When yttrium orthoaluminate in R-3 is calculated with GGA-PBE, the cell volume per atom is 11.5 Å^3/atom. Experimentally, YAlO3 (P63/mmc) has a volume of 12.34 Å³/atom (diffraction).
When GaAlAsSb in P3m1 is calculated with GGA-PBEsol, the cell volume per atom is 25.8 Å^3/atom.
We ran HSE06@PBE on SnMoO5 in I4mm (at 1.5 GPa) and found that its theoretical smallest valence-to-conduction band gap at the same k-point is 3.679 eV.
When GaAlO3 in Pmn21 (under biaxial strain of +0.5% in the (001) plane) is calculated with LDA, the theoretical smallest valence-to-conduction band gap at the same k-point is 2.454 eV. Experiment gives GaAlO3 (alloy, R-3c) a band gap of 6.45 eV (film, XPS energy-loss onset).
When α-MoB2 in P6/mmm is calculated with GGA-PBEsol, the stiffness matrix element C13 is 244.0 GPa, the stiffness matrix element C33 is 414.3 GPa, the stiffness matrix element C44 is 164.5 GPa, the Poisson's ratio from the Hill-averaged bulk and shear moduli is 0.273, the aggregate compressional wave velocity VP is 8.524 km s⁻¹ and the S-wave velocity of the polycrystalline material is 4.766 km s⁻¹.
We ran SevenNet-l3i5 (machine-learned potential) on NbMnFe4 in P-6m2 and found that its stiffness matrix element C44 is 65.85 GPa.
When Zn2Cd3Sn3O8 in P4mm (at p = 4 GPa) is calculated with RPBE+D3, the density of states within about 0.4 eV of the Fermi energy is 0.208 states/eV per atom.
We ran Tersoff (force field) on ordered Si0.5Ge0.5 in P3m1 (ε_biax = +2% in the (10-10) plane, all other strains zero) (remark: without LO-TO splitting) and found that its highest Γ-point phonon frequency is 482 cm⁻¹. Experimentally, Si0.5Ge0.5 (diamond-type random alloy, Fd-3m) has a highest zone-centre phonon of 490 cm⁻¹ (film, 300 K, Raman scattering).
When TiHf2S4Se2 in P-3m1 is calculated with AM05 (remark: doubtful: the gap is so narrow that the bands may be crossed or inverted), the theoretical smallest valence-to-conduction band gap at the same k-point is 0.151 eV.
When AlB3N4 in Imm2 is calculated with optB88-vdW, the cell volume per atom is 10.2 Å^3/atom.
We ran LDA on ordered Ge0.5Si0.5O2 in Fmmm (at p = 12 GPa) and found that its electron effective mass m* is 0.60 m_0.
When B2 RuGa in Pm-3m is calculated with GGA-PBEsol, the stiffness matrix element C44 is 124.0 GPa, the Poisson's ratio from the Hill-averaged bulk and shear moduli is 0.306, the aggregate compressional wave velocity VP is 5.894 km s⁻¹, the S-wave velocity of the polycrystalline material is 3.115 km s⁻¹ and the Debye temperature from elastic constants is 436.3 K.
We ran HSE on VFeP2S6 in C2 (at 3 GPa) and found that its net magnetic moment μ is 0.10 Bohr magnetons per atom.
We ran GGA-PBE on a sheet of PtPdS4 (+3% biaxial strain in its plane) and found that its theoretical band-gap energy is 0.94 eV.
We ran MACE-MPA-0 (machine-learned potential) on NaAlZr2O6 in P4/mmm and found that its lowest zone-center optical phonon frequency (negative if imaginary) is -331.2 cm⁻¹.
We ran GGA-PBEsol on CoNiAl2 in P2/m (-0.75% biaxial strain in the (010) plane) and found that its cell volume per atom is 12.0 Å^3/atom.
When TaNb2PO10 in P4mm (lattice fixed to that of TaNb2VO10) is calculated with GGA-PBEsol, the electron effective mass m* is 0.39 m_0.
We ran GGA-PBEsol on PbSi4C3Ge2 in P3m1 (remark: doubtful) and found that its density of states within about 0.2 eV of the Fermi energy is 0.208 states/eV per atom.
We ran GGA-PBE on Sn5SbAs6 in Cm (under biaxial strain of +0.5% in the (100) plane) and found that its density of states within about 0.4 eV of the Fermi energy is 0.395 states/eV per atom, its strain energy is 0.261 meV atom⁻¹ and its mean in-plane stress σ∥ (positive = tensile) is 0.291 GPa.
When TaW2N3 in P-6m2 (under biaxial strain of +1% in the (0001) plane) is calculated with LDA, the density of states within about 0.2 eV of the Fermi energy is 0.407 states/eV per atom, the strain energy is 4.196 meV atom⁻¹ and the mean in-plane stress σ∥ (positive = tensile) is 6.912 GPa.
When InGaN2 in P3m1 (+4.5% biaxial strain in the (0001) plane) is calculated with HSE06@PBE, the theoretical smallest valence-to-conduction band gap at the same k-point is 1.140 eV. In the lab, In0.5Ga0.5N (alloy, wurtzite, P63mc) shows a band gap of 1.75 eV (film, 295 K, optical absorption).
When ZnS in P3m1 (-1.2% uniaxial strain along [0001]) is calculated with GGA-PBEsol, the hole effective mass (harmonic mean over directions) is 0.365 m_0, the strain energy is 1.212 meV atom⁻¹ and the σ (uniaxial, tension positive) is -1.499 GPa. Experimentally, unstrained ZnS (phase not stated) has a hole mass of 0.58 m_e.
We ran GFN1-xTB (tight binding) on NaCl-type silver iodide (under biaxial strain of +1.6% in the (001) plane) and found that its cell volume per atom is 29.5 Å^3/atom. As measured, unstrained AgI (P6mm) has a volume of 34.45 Å³/atom (diffraction).
We ran PET-OMat-S (machine-learned potential) on Be4SeS3 in P-43m and found that its cell volume per atom is 15.2 Å^3/atom.